Calculated properties

- Hf₃Zr₄C₂N₅ (I4mm): PET-MAD-S 1.6 (machine-learned potential) C44 109.7 GPa, VRH Poisson's ratio 0.226, longitudinal wave speed c_L in a polycrystal 6.426 km s⁻¹, polycrystalline shear wave velocity 3.825 km s⁻¹, Debye temperature from elastic constants 547.7 K
- BaFe₂NbO₆ (R3): SevenNet-0 (machine-learned potential) C44 16.60 GPa, VRH Poisson's ratio 0.362, longitudinal wave speed c_L in a polycrystal 4.904 km s⁻¹, polycrystalline shear wave velocity 2.281 km s⁻¹, Debye temperature from elastic constants 322.3 K
- PtS₂ (P3̄m1): PBE+D3(BJ) C44 49.07 GPa, VRH Poisson's ratio 0.183
- WSn₂ (P6₂22): PBE C44 59.17 GPa, VRH Poisson's ratio 0.284, longitudinal wave speed c_L in a polycrystal 4.319 km s⁻¹, polycrystalline shear wave velocity 2.372 km s⁻¹, Debye temperature from elastic constants 290.3 K
- Mn (Fm-3m): PBE C44 169.1 GPa
- CuAu-ordered AgInSe₂: SevenNet-l3i5 (machine-learned potential) C44 16.56 GPa, VRH Poisson's ratio 0.365, longitudinal wave speed c_L in a polycrystal 3.374 km s⁻¹, polycrystalline shear wave velocity 1.556 km s⁻¹, Debye temperature from elastic constants 169.8 K [lab value: AgInSe2 (I-42d): transverse speed of sound 1.51 km/s (by ultrasonic resonance interference, on a polycrystal); AgInSe2 (chalcopyrite, I-42d): Debye temperature 138 K (single crystal); AgInSe2 (tetragonal chalcopyrite, I-42d): longitudinal speed of sound 3.296 km/s (ceramic, ultrasonic resonance interference)]
- MgHg3Se2Te2 (P3m1): PET-OMat-S (machine-learned potential) C44 11.16 GPa
- B2 ScAg: LDA C44 50.92 GPa, VRH Poisson's ratio 0.346, longitudinal wave speed c_L in a polycrystal 4.678 km s⁻¹, polycrystalline shear wave velocity 2.272 km s⁻¹, Debye temperature from elastic constants 287.0 K
- L12 LaTl3 (Pm-3m): LDA C44 28.32 GPa, VRH Poisson's ratio 0.316, longitudinal wave speed c_L in a polycrystal 2.820 km s⁻¹, polycrystalline shear wave velocity 1.463 km s⁻¹, Debye temperature from elastic constants 162.4 K
- Zr2VN3 (P-3m1): PET-OMat-S (machine-learned potential) C44 161.0 GPa, VRH Poisson's ratio 0.275, longitudinal wave speed c_L in a polycrystal 7.653 km s⁻¹, polycrystalline shear wave velocity 4.264 km s⁻¹, Debye temperature from elastic constants 634.3 K
- RuNiSi₂ (P4/mmm): PET-OMat-S (machine-learned potential) C44 71.74 GPa, VRH Poisson's ratio 0.357, longitudinal wave speed c_L in a polycrystal 6.300 km s⁻¹, polycrystalline shear wave velocity 2.971 km s⁻¹, Debye temperature from elastic constants 434.6 K
- rock-salt ZrN (Fm-3m): PBEsol C44 124.7 GPa, VRH Poisson's ratio 0.249, longitudinal wave speed c_L in a polycrystal 8.104 km s⁻¹, polycrystalline shear wave velocity 4.683 km s⁻¹, Debye temperature from elastic constants 680.1 K [lab value: C44 138 GPa (rock salt), Poisson's ratio 0.26, Debye temperature 515 K (B1, calorimetric, computed per mole of metal atoms only, low-temperature specific heat)]
- ZnPt₂In₃ (R3m): PET-OMat-S (machine-learned potential) C44 12.18 GPa, VRH Poisson's ratio 0.420, longitudinal wave speed c_L in a polycrystal 3.247 km s⁻¹, polycrystalline shear wave velocity 1.208 km s⁻¹, Debye temperature from elastic constants 146.8 K
- RhNi₂Fe₃ (P3m1): PET-OMat-S (machine-learned potential) C44 46.91 GPa
- In5Bi (R-3m): PET-OMat-S (machine-learned potential) (remark: doubtful: it relaxed to a cell whose proportions differ from the given one's by over 8%) C44 1.15 GPa
- fluorite-type CoSi₂: LDA C44 96.89 GPa, VRH Poisson's ratio 0.328, longitudinal wave speed c_L in a polycrystal 7.648 km s⁻¹, polycrystalline shear wave velocity 3.871 km s⁻¹, Debye temperature from elastic constants 559.4 K [lab value: C44 84 GPa (single crystal, 298 K, ultrasonic), Debye temperature 510 K]
- MgBeSe₂ (P6₃mc): PET-MAD-S 1.6 (machine-learned potential) C44 20.49 GPa
- FePtNi₆ (P4/mmm): EAM (force field) C44 116.4 GPa
- ordered In₀.₇₅Al₀.₂₅N (P3m1): GFN1-xTB (tight binding) C44 24.70 GPa, VRH Poisson's ratio 0.333, calculated Vickers hardness (empirical relation) 4.554 GPa, longitudinal wave speed c_L in a polycrystal 4.682 km s⁻¹, polycrystalline shear wave velocity 2.341 km s⁻¹, Debye temperature from elastic constants 309.5 K
- Te-I: LDA (remark: doubtful) C44 55.17 GPa, VRH Poisson's ratio 0.246, longitudinal wave speed c_L in a polycrystal 3.494 km s⁻¹, polycrystalline shear wave velocity 2.029 km s⁻¹, Debye temperature from elastic constants 211.6 K [lab value: C44 31.3 GPa (single crystal, 295 K, sound velocity), Poisson's ratio 0.33 (hexagonal), longitudinal speed of sound 2610 m/s, transverse speed of sound 1.41 km/s (polycrystal, 98% dense, ultrasonic pulse-echo), Debye temperature 153 K (low-temperature value)]
- LiPd (P6̄m2): SevenNet-l3i5 (machine-learned potential) C44 18.46 GPa, VRH Poisson's ratio 0.345, longitudinal wave speed c_L in a polycrystal 4.119 km s⁻¹, polycrystalline shear wave velocity 2.006 km s⁻¹, Debye temperature from elastic constants 276.8 K
- LaAl2B (P6222): SevenNet-l3i5 (machine-learned potential) C44 9.04 GPa, VRH Poisson's ratio 0.385, longitudinal wave speed c_L in a polycrystal 4.557 km s⁻¹, polycrystalline shear wave velocity 1.968 km s⁻¹, Debye temperature from elastic constants 249.7 K
- NbIrAl₂ (I4̄m2): PET-OMat-S (machine-learned potential) C44 58.68 GPa, VRH Poisson's ratio 0.358
- RbN₂ (I4/mmm): PBE C44 3.09 GPa